Simulation summary

According to DFT-r2SCAN, Bi2GeO5 (Cmc21) has an a-axis lattice constant of 15.73 Å, a cell length b of 5.521 Å, a c-axis length of 5.399 Å, a mass per unit volume of 8.081 g/cm3, an average nearest-neighbor distance of 1.962 Å and a min. O–1NN distance of 1.734 Å. Experimentally, it has a = 15.667, b = 5.493, c = 5.376 Å (diffraction, on the paper's own axes).

According to DFT-r2SCAN, InCuSeS (C2) (P1 configuration, 50% heteroatomic pairs) has an energy relative to the ordered Cc structure of 67.85 meV per atom.

According to DFT (LDA), ordered Hf0.75Ti0.25Se2 (R-3m) has a computed bandgap of 0.00 eV.

At the DFT-PBEsol level, Li6LuSe8 (Fm-3m) shows a V/N of 28.5 A^3/atom.

At the DFT-PBEsol level, W5NbMo2 (Cmmm) shows a computed bandgap of 0.00 eV.

At the DFT-r2SCAN level, BaZnPbGa2 (Imm2) shows a bulk modulus B0 of 46 GPa.

At the DFT-PBEsol level, NaCl-type InP shows an elastic stiffness constant C44 of 27.78 GPa, a Voigt-Reuss-Hill Poisson ratio ν_VRH of 0.301, an aggregate compressional wave velocity VP of 4.820 km s⁻¹, a shear sound speed (polycrystalline) of 2.572 km s⁻¹ and a Debye temperature from elastic wave velocities of 313.7 K. In experiments on InP (F-43m), the Poisson's ratio is 0.36, the longitudinal speed of sound is 5.13 km/s and the Debye temperature is 420 K. In experiments on InP (zincblende, F-43m), the transverse speed of sound is 3.103 km/s (300 K, one of two shear modes).

According to rMS-RPBEl, Nb2TiTa2C5 (R3m) has a V/N of 11.0 A^3/atom.

At the DFT-PBEsol level, Pt6CrNb (P4/mmm) shows a DOS within ~0.2 eV of EF of 0.798 states/eV per atom, a spin polarization around the Fermi energy of 63.03 %, a largest atomic spin magnetic moment of 3.126 μ_B, a volumetric magnetocrystalline anisotropy Kmc (positive for easy axis, negative for easy plane) of 1.749 MJ/m³ and an orbital magnetic moment μL of the most magnetic species of 0.116 μ_B.

At the DFT (LDA) level, PbAu2Sb (P4/mmm) shows a DOS within ~0.2 eV of EF of 0.447 states/eV per atom and a ⟨vF⟩ of 11.02 10⁵ m/s.

According to MS2, BeNaSb (P4/nmm) (at the lattice parameters of NaBeAs) has an electron band mass of 0.45 m_e.

At the DFT-PBEsol level, WVSiGe3 (C2) shows a DOS within ~0.2 eV of EF of 0.581 states/eV per atom.